{"compound": "rhombohedral zinc aluminum selenide", "space_group": "R-3m, #166", "system": "+3% (0001) biaxial strain", "method": "DFT (LDA)", "calculated VBM–CBM gap [eV]": 0.5, "experimental value": "unstrained ZnAl2Se4 (I-4): band gap 3.52 eV (13 K, optical energy gap)"}
{"compound": "tetragonal Cd2S2SeTeZn2", "space_group": "P4/mmm, #123", "method": "HSE12s+SOC", "calculated VBM–CBM gap [eV]": 0.0}
{"compound": "tetragonal Ba2H2Se", "space_group": "I4/mmm, #139", "system": "[100] axis strained uniaxially by +0.8%", "method": "DFT-r2SCAN", "calculated VBM–CBM gap [eV]": 2.5}
{"compound": "tetragonal Hf4RhZr", "space_group": "P4/mmm, #123", "method": "DFT-r2SCAN", "calculated VBM–CBM gap [eV]": 0.0}
{"compound": "trigonal Be2Hg2SeTe3", "space_group": "P3m1, #156", "system": "+2.4% (10-10) biaxial strain", "method": "DFT-HSE06", "calculated VBM–CBM gap [eV]": 0.2}
{"compound": "trigonal SSe3W2", "space_group": "P3m1, #156", "method": "DFT (LDA)", "calculated VBM–CBM gap [eV]": 0.9}
{"compound": "FeIrMnGa", "space_group": "F-43m", "method": "HSE12s", "calculated VBM–CBM gap [eV]": 0.0}
{"compound": "Hf3PtSe8", "space_group": "P1", "system": "P1 order", "method": "BEEF-vdW", "remark": "doubtful: a label or description may not fit the structure that was computed", "calculated VBM–CBM gap [eV]": 0.3}
{"compound": "TiNBr", "space_group": "R-3m", "system": "+1.5% biaxial strain in the (0001) plane, other dimensions held", "method": "DFT (LDA)", "calculated VBM–CBM gap [eV]": 0.5}
{"compound": "tetragonal BaCrS2", "space_group": "P4/nmm, #129", "system": "↑↓↑↓ spin order", "method": "DFT-HSE06", "calculated VBM–CBM gap [eV]": 1.8}
{"compound": "trigonal S3SeVW", "space_group": "P3m1, #156", "method": "r2SCAN+D3(BJ)-ATM", "calculated VBM–CBM gap [eV]": 0.0}
{"compound": "orthorhombic Ag2SSe2Sn", "space_group": "Cmc2_1, #36", "system": "sheared by +3.38% between the [010] and [100] axes", "method": "DFT-r2SCAN", "calculated VBM–CBM gap [eV]": 0.2}
{"compound": "orthorhombic sodium hydrosulfide", "space_group": "Cmme, #67", "method": "DFT (LDA)", "calculated VBM–CBM gap [eV]": 2.8}
{"compound": "rhombohedral Mg7Se5Te2", "space_group": "R3m, #160", "system": "[11-20] axis strained uniaxially by +1%", "method": "DFT-PBEsol", "calculated VBM–CBM gap [eV]": 1.5}
{"compound": "orthorhombic BeP4Si2Zn", "space_group": "Ama2, #40", "method": "DFT-HSE06", "calculated VBM–CBM gap [eV]": 0.5}
{"compound": "corundum-type In2O3", "space_group": "R-3c", "system": "-1.5% uniaxial strain along [1-100]", "method": "DFT-HSE06", "calculated VBM–CBM gap [eV]": 2.8, "experimental value": "unstrained In2O3 (corundum (α), R-3c): optical gap 3.7 eV"}
{"compound": "YScCS", "space_group": "P63mc", "method": "r2SCAN+rVV10+SOC", "calculated VBM–CBM gap [eV]": 0.2}
{"compound": "trigonal Al2CuNi3", "space_group": "P3m1, #156", "system": "-2.4% (11-20) biaxial strain", "method": "DFT-HSE06", "calculated VBM–CBM gap [eV]": 0.0}
{"compound": "orthorhombic cesium arsenate", "space_group": "Imm2, #44", "method": "BEEF-vdW", "calculated VBM–CBM gap [eV]": 3.3}
{"compound": "monoclinic Pb3SeTe2", "space_group": "C2/c, #15", "method": "DFT-HSE06", "calculated VBM–CBM gap [eV]": 1.0}
{"compound": "orthorhombic SnTi3", "space_group": "Cmcm, #63", "system": "sheared by +3.38% between the [100] and [010] axes", "method": "DFT-HSE06", "calculated VBM–CBM gap [eV]": 0.0}
{"compound": "trigonal RhSn4", "space_group": "P3_121, #152", "system": "1.5 GPa", "method": "DFT-HSE06", "calculated VBM–CBM gap [eV]": 0.0}
{"compound": "WCu2Al8", "space_group": "C2/m", "method": "optPBE-vdW", "calculated VBM–CBM gap [eV]": 0.0}
{"compound": "ZnHgSSe", "space_group": "P3m1", "method": "rVV10+U", "remark": "doubtful: the gap is so narrow that the bands may be crossed or inverted", "calculated VBM–CBM gap [eV]": 0.1}